First-principles data

HfO2 [C2/m, #12], (1 0 0) face, 10.3 Å thick layer | DFT-LDA | electron affinity: 3.15 eV; vs measured: HfO2 (phase not stated): electron affinity = 2.5 eV
PtSSe [C2/m, #12], 2D sheet, 2-layer slab | HSE12 | electron affinity: 4.37 eV
ε-InSe [P-6m2, #187], 2D sheet, 1-layer | HSE06@PBE | electron affinity: 4.09 eV; vs measured: InSe (layered, R3m): electron affinity = 4.45 eV (few layers)
InGa3N2Sb2 [Cm, #8], (0 1 0) face, 5.7 Å thick layer | DFT (r2SCAN) | electron affinity: 4.21 eV
Hf2N2Se [Immm, #71], (1 0 0) face, 12.4 Å thick layer | r2SCAN+D3(BJ) | electron affinity: 3.12 eV
BiMnO3 [Pnma, #62], (0 0 1) face, 10.8 Å thick layer | r2SCAN+rVV10 | electron affinity: 4.49 eV
Sr2CuO2Br [R-3m], (11-20) surface, 6.0 Å film | DFT (r2SCAN) | electron affinity: 1.46 eV
LiTiSi2O6 [C2/c, #15], (0 0 1) face, 7.4 Å thick layer | HSE12 | electron affinity: 3.82 eV
NaBeP [P-6m2, #187], (11-20) face, 20.1 Å thick layer | HSE12s | electron affinity: 3.23 eV
InAlCl6 [C2, #5], 2D sheet, 1-layer | PBEsol+D3 | electron affinity: 3.82 eV
InSnSe3 [P-1], (001) surface, 7.2 Å film | DFT (PBEsol) | electron affinity: 3.72 eV
RbAlS2 [Ama2], (110) surface, 7.8 Å film | DFT (PBEsol) | electron affinity: 2.81 eV